Calculated properties

ReO3 [R-3m]
functional: MACE-MPA-0 (machine-learned potential)
volume per atom: 14 Å3/atom
experiment: ReO3 (Pm-3m): volume 13.02 Å³/atom (diffraction)

Cs4SnPbCl12 [P4/mmm]
functional: PET-OMAD-S (machine-learned potential)
volume per atom: 31 Å3/atom

Hg4SeTe3 [Cm, No. 8]
functional: PET-OMat-S+D3(BJ) (machine-learned potential)
volume per atom: 34 Å3/atom

PdAuPb8 [C222, No. 21]
functional: PET-MAD-S 1.6 (machine-learned potential)
volume per atom: 29 Å3/atom

AgBiOCl2 [Cmcm, No. 63]
functional: rev-vdW-DF2
volume per atom: 21 Å3/atom

LiNH2O3 [P21/c]
functional: optB88-vdW
volume per atom: 10 Å3/atom
experiment: volume 10.53 Å³/atom (diffraction)

Rb3AgCr2O8 [P-3m1, No. 164]
functional: MACE-MPA-0 (machine-learned potential)
volume per atom: 19 Å3/atom

Zr3Al [Pm-3m, No. 221]
functional: PET-OMAD-S (machine-learned potential)
volume per atom: 20 Å3/atom
experiment: volume 21.18 Å³/atom (diffraction)